Simulation summary

With DFT (PBEsol), we obtain for CaZrIr$_2$Al [I$\bar{4}$m2, tetragonal] a bulk resistivity at room temperature of 31 uOhm cm.
Calculations on Cs3RbTeHI [I4mm] with HSE06 hybrid DFT yield a volume of 47 Å^3/atom.
Calculations on Nb$_9$Fe$_2$Ru [C2/m, monoclinic] with DFT (PBEsol) yield a D(E) averaged from about 0.4 eV below to about 0.4 eV above E$_F$ of 0.801 states/eV per atom.
With r2SCAN meta-GGA, we obtain for δ1-molybdenum mononitride a formation energy of -0.4 eV atom⁻¹. Experiment gives MoN (phase not stated) a formation enthalpy of -17 kcal/mol, or -0.369 eV/atom.
With GAM, we obtain for BaCaNi [P2$_1$/m, monoclinic] (uniaxial strain ∥ [100]: -1%) (remark: without LO-TO splitting) a highest optical phonon frequency at Γ of 178 1/cm.
Calculations on TaRuSb [F$\bar{4}$3m, cubic] with HSE03 yield a calculated VBM–CBM gap of 1.1 eV.
With r²SCAN+D3(BJ), we obtain for K2LaYO4 [P2/m] a formation energy of -3.0 eV atom⁻¹.
Calculations on 1T-HfS2 [P-3m1] (+0.5% biaxial strain in the (0001) plane) with r²SCAN+D3(BJ) (remark: without LO-TO splitting) yield a highest optical phonon frequency at Γ of 336 1/cm. In experiments on unstrained HfS2 (P-3m1), the highest zone-centre phonon is 336 cm⁻¹ (single crystal, Raman scattering).
Calculations on Ga$_3$NPAs [P3m1, trigonal] with DFT (PBEsol) yield a formation energy of -0.2 eV atom⁻¹.
With HSE06 hybrid DFT, we obtain for GeCdZn5Se7 [R3m] a calculated min. direct gap of 1.489 eV and a m$_h$* (harmonic average over directions) of 0.463 m₀.
With rev-vdW-DF2, we obtain for 3R-MoSe2 [R3m] (+1.2% biaxial strain in the (0001) plane) a volume of 21 Å^3/atom.
With SevenNet-0 (machine-learned potential), we obtain for Co$_2$Ga$_2$Ge [P$\bar{3}$m1, trigonal] a volume of 14 Å^3/atom.
Calculations on NaLiTa$_2$S$_4$ [P$\bar{3}$m1, trigonal] (-1.5% isotropic strain within the (0001) plane) with LDA+SOC yield an E(ε) − E(0) of 5.405 meV atom⁻¹ and an average in-plane stress (tensile positive) of -3.723 GPa.
With PET-OMat-S (machine-learned potential), we obtain for HfZr3N4 [Pm-3m] a volume of 12 Å^3/atom.
Calculations on CaPdF6 [Fm-3m] (+3% biaxial strain in the (111) plane) with vdW-DF-cx yield a volume of 18 Å^3/atom. As measured, unstrained CaPdF6 (R-3) has a volume of 14.18 Å³/atom (diffraction).
Calculations on Cu$_2$OSe [I$\bar{4}$2d, tetragonal] with DFT (PBEsol) yield a formation energy of -0.3 eV atom⁻¹.